| compound | space group | case | method | cell volume per atom [Å3/atom] | experiment |
|---|---|---|---|---|---|
| LaPd2Ga3 | P6/mmm, No. 191 | biaxial ε_∥ = -1.2%, (10-10) plane | r2SCAN | 18.1 | unstrained LaPd2Ga3 (P6/mmm): volume 18.29 Å³/atom (diffraction) |
| hollandite-type KRu4O8 | - | - | PBE | 12.0 | volume 11.75 Å³/atom (diffraction) |
| Pt2O | P-3m1 | - | LDA | 12.6 | - |
| L12 Pd3Au | Pm-3m, No. 221 | - | r2SCAN | 15.6 | - |
| PtPdFe2 | C2/m, No. 12 | - | MACE-MPA-0 (machine-learned potential) | 14.2 | - |
| Ti5V2C2N5 | R3m, No. 160 | - | r2SCAN | 9.4 | - |
| NiIn3 | Immm | - | LDA | 19.8 | - |
| ZrPCl | P3m1 | +1.2% biaxial strain in the (0001) plane | PET-OMAD-S+D3(BJ) (machine-learned potential) | 21.9 | - |
| rock-salt HfN | Fm-3m | - | PBE | 11.6 | volume 11.53 Å³/atom (diffraction) |
| PbGaSnH | P3m1, No. 156 | - | PBE | 21.9 | - |
| ScCuCo2S4 | P4/mmm | - | PBE | 15.6 | - |
| YSeH | P-6m2, No. 187 | - | PBEsol | 15.9 | - |